Computed values

Compound & Space group & System & Theory & Volume [Å³ per atom] & expt. \\
\hline
Ta$_{3}$AlC$_{2}$ MAX phase & - & biaxially strained by +1.5% in the (10$\bar{1}$0) plane & SevenNet-0 (machine-learned potential) & 13.6 & unstrained Ta3AlC2 (P63/mmc): volume 13.32 Å³/atom (293 K, diffraction) \\
Nb$_{2}$CN & R$\bar{3}$m & biaxially strained by +2.4% in the (0001) plane & SevenNet-l3i5 (machine-learned potential) & 11.5 & - \\